Computed values

## AgF2Na (R-3m, #166)
GGA-PBEsol results
conduction-band effective mass: 0.93 mₑ

## AlAs2B3P2 (R3m, #160)
GGA-PBEsol results
Debye temperature derived from elastic moduli: 526.0 K

## Ge3Se3SnTe (Pm, #6), -0.8% biaxial strain in the (001) plane
rVV10 results
cell volume per atom: 27.2 Å³/atom

## GaPtTi6 (Pm-3, #200)
MS-B86bl results
calculated band gap: 0.00 eV

## CuIrTi (I4mm, #107)
r2SCAN+rVV10 results
ΔHf: -0.54 eV/atom

## CrF6Pb (R-3, #148)
MGGAC results
calculated band gap: 0.00 eV

## K4CaSnSe2Te2 (Pm)
r²SCAN results
conduction-band effective mass: 0.54 mₑ

## CInMoTa (P-3m1, #164)
SCAN results
density of states within about 0.2 eV of the Fermi energy: 0.480 states/eV per atom

## NaPtPS4 (I4/mcm)
MACE-MPA-0 (machine-learned potential) results
ΔHf: -0.54 eV/atom

## Br6LiRb2Rh (P-3m1, #164), +2% uniaxial strain along [11-20]
GGA-PBEsol results
lowest zone-center optical phonon frequency (negative if imaginary): 21.45 1/cm
average ε∞: 3.736
isotropically averaged refractive index n(λ → ∞): 1.933

## In3N6Sc2Y (P-3m1, #164)
GGA-PBEsol results
remark: without LO-TO splitting
highest optical phonon frequency at Γ: 608 1/cm

## CrH5K2 (P4/mmm, #123)
optB86b-vdW results
magnetization M: 0.00 μB/atom

## CdSSe2Sn3Te (Amm2, #38)
GGA-PBEsol results
ΔHf: -0.38 eV/atom

## GaInSSe2 (Cc, #9), -0.5% biaxial strain in the (010) plane
AM05 results
calculated band gap: 1.06 eV

## AsMnOSc (P4/nmm, #129)
r²SCAN results
density of states within about 0.2 eV of the Fermi energy: 0.443 states/eV per atom
spin polarisation near the Fermi level: 12.21 %
highest spin moment of any atom: 3.651 μB

## Lu2Zr2Ag (I4/mmm)
GGA-PBEsol results
remark: without LO-TO splitting
highest optical phonon frequency at Γ: 169 1/cm

## AgI6InNaY (R3, #146)
GGA-PBEsol results
directional harmonic mean hole mass ⟨1/mh*⟩⁻¹: 1.652 mₑ
VRH shear modulus G: 4.85 GPa
E_VRH: 13.35 GPa
c11: 24.47 GPa
c12: 14.06 GPa
c13: 15.04 GPa

## FrHgLiSeTe (C2221, #20)
PET-MAD-S 1.6 (machine-learned potential) results
VRH shear modulus G: 12.15 GPa
E_VRH: 30.88 GPa
highest phonon frequency at q = 0 for the cell used in the calculation: 276.7 1/cm
mixing energy relative to FrLiHgSe2 and FrLiHgTe2 in the I-4m2 structure: 9.418 meV per atom
ν (Hill average): 0.270
aggregate compressional wave velocity VP: 2.453 km s⁻¹

## hexagonal close-packed iridium, +1.2% biaxial strain in the (11-20) plane
MEAM (force field) results
cell volume per atom: 14.4 Å³/atom
measured: unstrained Ir (Fm-3m): volume 14.15 Å³/atom (diffraction)

## S2Sb (C2/m, #12)
PET-MAD-S 1.6+D3(BJ) (machine-learned potential) results
lowest zone-center optical phonon frequency (negative if imaginary): 51.98 1/cm

## InAl4As2Sb3 (Cm), +2% uniaxial strain along [010]
PET-OMAD-S+D3(BJ) (machine-learned potential) results
lowest zone-center optical phonon frequency (negative if imaginary): 39.02 1/cm

## CuPtZr4 (I422, #97)
EAM (force field) results
VRH shear modulus G: 20.92 GPa
E_VRH: 59.31 GPa
c11: 132.4 GPa
c12: 126.3 GPa
c13: 100.0 GPa
c33: 158.6 GPa

## Te4TiZr (C2/m, #12), -1.2% uniaxial strain along [100]
r2SCAN+D3(BJ) results
cell volume per atom: 28.7 Å³/atom

## Ba2IrNiO6 (Fm-3m, #225)
GGA-PBEsol results
remark: without LO-TO splitting
highest optical phonon frequency at Γ: 679 1/cm